## vacancy-ordered double perovskite ZrCs2I6
PBEsol results
computed smallest direct gap: 1.687 eV

## WSSe [P-3m1], -1% biaxial strain in the (0001) plane
PBE+D3(BJ) results
volume: 18.3 Å³/atom

## cubic perovskite AlYO3 [Pm-3m]
PBEsol results
mean electron mass: 0.45 m_e

## NbTaN2 [Pc]
PBEsol results
mean distance from the N site to its 6 nearest neighbours: 2.219 Å

## GaPN2O [Cm], biaxial ε∥ = -3%, (001) plane
PBEsol results
lattice constant a: 5.183 Å
lattice constant b: 8.529 Å
lattice constant c: 5.094 Å
density: 4.270 g/cm³
mean distance to the nearest neighbour: 1.645 Å
shortest distance from P to its first shell of neighbours: 1.564 Å

## BiAgRbCsCl6 [F-43m]
r2SCAN results
hole mass (harmonic mean over directions): 0.429 m_e

## B4SbP3 [P-43m], +3% biaxial (110) strain at constant perpendicular cell length
PBE results
mean distance to the nearest neighbour: 2.056 Å
shortest distance from B to its first shell of neighbours: 2.032 Å
longest distance from B to its first shell of neighbours: 2.230 Å

## Ni2PCl [P-4m2], biaxial ε∥ = +1%, (001) plane
PBE results
energy relative to the unstrained cell: 0.766 meV/atom
mean in-plane stress, positive in tension: 0.924 GPa

## NbTaAl2O8 [Cm], biaxial ε∥ = -2%, (001) plane
PBE results
energy relative to the unstrained cell: 8.159 meV/atom
mean in-plane stress, positive in tension: -5.030 GPa

## Cu2LiH6 [P321]
PBEsol results
volume: 6.9 Å³/atom

## AgTaO3 [R-3c]
LDA results
hole mass (harmonic mean over directions): 1.713 m_e

## Al3B5P8 [P3m1]
r2SCAN+D3(BJ) results
energy of formation: 0.02 eV/atom

## Al5GaIn2N8 [P3m1]
PBE results
mean electron mass: 0.23 m_e

## WSO6 [P4/mmm]
MACE-MPA-0 (machine-learned potential) results
shear modulus (Hill average): 127.2 GPa
Young's modulus (Hill average): 313.4 GPa
elastic constant C11: 524.3 GPa
elastic constant C12: 17.24 GPa
elastic constant C13: 27.03 GPa
elastic constant C33: 563.1 GPa

## In8TeSSe6 [R3m], -3% biaxial (0001) strain at constant perpendicular cell length
PBE+D3(BJ) results
hole mass (harmonic mean over directions): 0.257 m_e
energy relative to the unstrained cell: 14.83 meV/atom
mean in-plane stress, positive in tension: -2.839 GPa

## Pt2Cu3La [P6/mmm], -1.6% [1-100] uniaxial strain
PET-OMat-S (machine-learned potential) results
volume: 17.1 Å³/atom

## L12 PtFe3, +1% [001] uniaxial strain
PBEsol results
net moment: 1.99 μB/atom
experimental value: unstrained Fe0.75Pt0.25 (alloy, Fm-3m): saturation moment per atom 2.02 μB (experiment)

## Ag [Fm-3m]
PBEsol results
volume: 16.6 Å³/atom
experimental value: volume 17.05 Å³/atom (293 K, diffraction)

## HfWC [P3m1]
PBEsol results
elastic constant C13: 140.9 GPa
elastic constant C33: 470.3 GPa
elastic constant C44: 103.4 GPa
Poisson's ratio (Hill average): 0.300
longitudinal speed of sound in a polycrystal: 5.164 km/s
transverse speed of sound in a polycrystal: 2.762 km/s

## ZnMgO2 [P-3m1], -1.2% [11-20] uniaxial strain
r2SCAN results
hole mass (harmonic mean over directions): 1.297 m_e
energy relative to the unstrained cell: 1.173 meV/atom
uniaxial stress, positive in tension: -3.322 GPa

## NbMoCN [C2], -1% biaxial strain in the (001) plane
SevenNet-0 (machine-learned potential) results
energy relative to the unstrained cell: 2.945 meV/atom
mean in-plane stress, positive in tension: -4.355 GPa

## VB2 [P6_3/mmc]
PBE results
density of states within about 0.4 eV of the Fermi level: 0.238 states/eV per atom

## MoWSe4, 2D sheet
PBE0@PBE results
electron affinity: 3.08 eV

## Ba3BPO3 [P6_3/mmc], +2% biaxial (0001) strain at constant perpendicular cell length
HSE06@PBE results
computed smallest direct gap: 2.479 eV

## SiGe [Pmma]
PET-OMAD-S (machine-learned potential) results
remark: without LO-TO splitting
top optical phonon: 477 cm-1
experimental value: Si0.5Ge0.5 (diamond-type random alloy, Fd-3m): highest zone-centre phonon 490 cm⁻¹ (film, 300 K, Raman scattering)

## SnLi2F6 [P-31m], -0.5% [11-20] uniaxial strain
r2SCAN results
volume: 10.6 Å³/atom

## GaBP2 [P-4m2], -3% biaxial (001) strain at constant perpendicular cell length
PBE results
energy relative to the unstrained cell: 25.38 meV/atom
mean in-plane stress, positive in tension: -8.693 GPa

## Ta3NbSi4 [Pmmm], pressurized to 20 GPa
r2SCAN results
longest distance from Ta to its first shell of neighbours: 2.994 Å
change in volume: -9.146 %

## cubic antiperovskite ZnMn3C, ferromagnetically ordered
PBE results
density of states within about 0.4 eV of the Fermi level: 0.756 states/eV per atom
spin polarisation near the Fermi level: -34.25 %
largest spin moment on one atom: 2.347 μB
experimental value: ZnMn3C (cubic, Pm-3m): ordered moment 1.6 μB (for Mn, ferromagnetic cubic phase, between 233 K and 380 K)

## ZnCu2Ni [P4/mmm], +3% strain along the [001] axis, no transverse cell relaxation
r2SCAN results
remark: doubtful
mean Fermi velocity: 6.186 10⁵ m/s

## TaSiC2 [P3m1], +0.5% biaxial strain in the (0001) plane
AM05 results
remark: doubtful
density of states within about 0.4 eV of the Fermi level: 0.184 states/eV per atom

## Pt4ReEr [F-43m]
PBEsol results
energy of formation: -0.13 eV/atom